compound	space group	case	method	calculated VBM–CBM gap [eV]	lab value
chloromagnesite (magnesium dichloride)	-	-	HSE06@PBE	6.93	band gap = 9.2 eV
ordered Zr0.5Ti0.5O2	Pmn2_1, orthorhombic	-	HSE03	4.73	Zr0.5Ti0.5O2 (alloy, Pbcn): band gap = 3.65 eV (diffuse reflectance at room temperature)
HfSiC2	P63mc	-	GGA-PBEsol	0.97	-
PbCdSSe	P6_3mc, hexagonal	(10-10) facet, film 10.7 angstroms in thickness	GGA-PBE	1.49	-
beta-HgS	F-43m	-	GGA-PBE	0.00	HgS (F-43m): optical gap = 0.54 eV (film, absorption edge from transmission and reflection)
ordered Co3NiSi1.5Ge0.5	Pm, monoclinic	-	LDA	0.00	-
γ-molybdenum monocarbide	P-6m2, hexagonal	(11-20) facet, film 7.3 angstroms in thickness	GGA-PBEsol	0.00	bulk MoC (NaCl type, Fm-3m): band gap = 0 eV (a metal, no gap)
Al2TeSe	P-6m2	-	LDA	0.68	-